First-principles data

## α′-digallium trisulfide (Cc)
BLYP results
calculated lowest direct bandgap: 1.36 eV
experiment: band gap 2.8 eV

## zinc-blende aluminium nitride
r²SCAN-L results
atomic volume: 10.4 Å^3/atom
experiment: AlN (P63mc): volume 10.43 Å³/atom (diffraction)

## orthoferrite TbFeO3
BLYP results
unit-cell parameter a: 5.731 Å
length of lattice vector b: 7.746 Å
unit-cell parameter c: 5.369 Å
experiment: a = 5.602, b = 7.635, c = 5.326 Å (diffraction, on the paper's own axes)

## Ag2Y (I4/mmm)
DFT (r2SCAN) results
unit-cell parameter a: 3.716 Å
unit-cell parameter c: 9.228 Å
experiment: a = 3.701, c = 9.201 Å (MoSi2 type)